Calculated properties

At the HSE06 level, Mg$_{12}$SbTe$_{10}$I (Pmm2) shows a calculated band gap of 2.46 eV.
At the r2SCAN level, Ti2B3 (Cmcm) shows a calculated band gap of 0.00 eV.
According to HSE06, CaAl$_2$SiO$_6$ (C2) has a calculated band gap of 6.53 eV.
At the HSE06 level, BaLaAlSnO$_6$ (F$\bar{4}$3m) shows a calculated band gap of 5.14 eV.
At the HSE06 level, Bi$_2$MgO$_6$ (P$\bar{3}$1m) shows a calculated band gap of 2.77 eV. Measurements on Bi2MgO6 (P42/mnm) find an optical gap of 1.8 eV (diffuse reflectance).
According to HSE06, BaYCuS$_3$ (Cmcm) has a calculated band gap of 2.11 eV.
According to r2SCAN+rVV10, KBiTeS (P2$_1$/m) has a calculated band gap of 1.45 eV.
At the r2SCAN level, TiCuSi (P$\bar{6}$2m) shows a calculated band gap of 0.00 eV.
At the r2SCAN level, CaZrSb$_2$ (R$\bar{3}$m) shows a calculated band gap of 0.00 eV.
At the HSE06 level, KGe$_2$TaO$_7$ (P$\bar{3}$1c) shows a calculated band gap of 5.93 eV.
According to HSE06, Pb$_3$Hf$_2$O$_{10}$ (Pca2$_1$) has a calculated band gap of 1.02 eV.
At the r2SCAN level, K$_2$Hf$_3$Pd$_9$P$_7$ (P$\bar{6}$) shows a calculated band gap of 0.00 eV.
At the evGW0 level, As$_4$S$_4$ (C2/c) shows a calculated band gap of 3.12 eV. When As4S4 (P21/c) is measured, the band gap is 2.4 eV (single crystal, photoconductivity threshold).
According to G0W0 with spin-orbit coupling, Be27PoS26 (F-43m) has a calculated band gap of 3.65 eV.
At the DD-r2SCANH with spin-orbit coupling level, Cu$_2$CdO$_4$ (I4$_1$/a) shows a calculated band gap of 1.43 eV.
According to HSE06, NaBa6Nb(BO3)6 (R-3) has a calculated band gap of 4.42 eV.
At the DD-r2SCANH with spin-orbit coupling level, Ba$_2$ZrNbO$_6$ (R$\bar{3}$m) shows a calculated band gap of 0.62 eV.
According to HSE06, TlInGa$_2$N$_4$ (I$\bar{4}$2m) has a calculated band gap of 0.74 eV.
According to PBE0, CaZn(CO$_3$)$_2$ (Pmna) has a calculated band gap of 6.49 eV.
At the HSE06 level, Ga3AlO6 (P21/m) shows a calculated band gap of 4.59 eV. Experiment gives Al0.5Ga1.5O3 (alloy, monoclinic beta, C2/m) a band gap of 5.15 eV (film, XPS energy loss onset).
According to HSE06, HgCd4Se5 (P3m1) has a calculated band gap of 0.94 eV.
At the r2SCAN level, ordered Ba$_{0.5}$Sr$_4$Ca$_{0.5}$Be$_2$TiN$_6$ (P4/nmm) shows a calculated band gap of 0.74 eV.
According to r2SCAN+rVV10, Ba$_3$ScRhAsO$_4$ (P4/nmm) has a calculated band gap of 0.00 eV.
At the HSE06 level, ordered Sr$_{0.5}$Ca$_{0.5}$Mg$_2$N$_2$ (P2$_1$/m) shows a calculated band gap of 3.07 eV.
At the HSE06+D3 level, PbPdO$_3$ (R$\bar{3}$) shows a calculated band gap of 2.27 eV.
At the HSE06 level, Sr$_2$Si$_5$N$_8$ (Pnma) shows a calculated band gap of 4.57 eV. Experiment gives Sr2Si5N8 (Pmn21) an optical gap of 4.4 eV (approximate, reflection spectrum).
According to HSE06, Ca$_4$PbS$_5$ (I4/m) has a calculated band gap of 2.75 eV.
At the r2SCAN level, Ti$_3$Hg$_2$C$_2$ (R$\bar{3}$m) shows a calculated band gap of 0.00 eV.
According to r2SCAN, Sr$_3$LaH$_9$ (P3m1) has a calculated band gap of 1.96 eV.
At the r2SCAN level, SrAu$_5$ (P6/mmm) shows a calculated band gap of 0.00 eV.
At the G0W0 with spin-orbit coupling level, Ag$_2$Hg$_2$SiSe$_3$S$_2$ (C2) shows a calculated band gap of 1.29 eV.
At the r2SCAN level, NiSc6S6 (R-3) shows a calculated band gap of 0.00 eV.